Simulation summary

According to MACE-MPA-0+D3(BJ) (machine-learned potential), 2H delafossite CuGaO2 (+1.6% biaxial strain in the (0001) plane, other dimensions held) has a strain energy of 4.845 meV per atom and an average in-plane stress (tensile positive) of 4.150 GPa.

According to GGA-PBE, tetragonal ordered Ta0.5Nb0.5Se4 (P422, no. 89) has a density of states within about 0.2 eV of the Fermi energy of 0.259 states/eV per atom, a VRH shear modulus G of 34.13 GPa, a modulus of elasticity (Hill average) of 82.76 GPa, a c11 of 107.7 GPa, a c12 of 23.20 GPa and a c13 of 11.18 GPa.

At the r²SCAN level, Ta2NbV3N6 (P-6) (remark: doubtful: the average over energy may be far from the value at the Fermi level itself, and can even change the other way) shows a density of states within about 0.4 eV of the Fermi energy of 0.218 states/eV per atom.

When GeO2 (P42/mnm) is measured, the volume is 9.23 Å³/atom (diffraction). At the PBE+D3(BJ) level, trigonal GeO2 (P-3m1, no. 164) shows a cell volume per atom of 11.3 Å³/atom.

According to HSE, a 2D sheet of GeBi2Te4 has an electron affinity of 4.07 eV.

At the PET-MAD-S 1.6 (machine-learned potential) level, rhombohedral ordered ZnS0.2Se0.4Te0.4 (R3m, no. 160) (+1.2% uniaxial strain along [11-20]) shows a strain energy of 0.739 meV per atom and a σ (uniaxial, tension positive) of 0.841 GPa.

According to PBE+D3(BJ), 2H-SnS2 (P-3m1) (-1.6% biaxial strain in the (0001) plane) has a strain energy of 5.638 meV per atom and an average in-plane stress (tensile positive) of -2.519 GPa.

When CdS (zincblende, F-43m) at ambient pressure is measured, the band gap is 2.53 eV (300 K, direct). At the HSE06@PBE level, hexagonal CdS (P63mc, no. 186) (at 1 GPa) shows a calculated minimum vertical band gap of 1.988 eV.

Experimentally, MoP (P-6m2) has a volume of 14.35 Å³/atom (diffraction). According to revPBE, WC-type MoP has a cell volume per atom of 14.7 Å³/atom.

As measured, Lu2Ti2O7 (Fd-3m) at ambient pressure has a = 10.011 Å and a density of 7290 kg/m³. At the GGA-PBEsol level, pyrochlore Lu2Ti2O7 (at 4 GPa) shows a lattice parameter a of 9.911 angstrom, a density of 7.609 g/cm³, an average nearest-neighbor distance of 1.993 angstrom, a distance from titanium to the closest atom in its first coordination shell of 1.936 angstrom, a longest Ti–neighbour distance in the first coordination sphere of 1.936 angstrom and a (V − V_0)/V_0 of -1.958 %.

At the SevenNet-l3i5 (machine-learned potential) level, zinc blende Si0.5Ge0.5 shows a cell volume per atom of 21.9 Å³/atom.

At the DFT-LDA level, rhombohedral TaVTe2 (R-3m, no. 166) shows a cell volume per atom of 18.9 Å³/atom.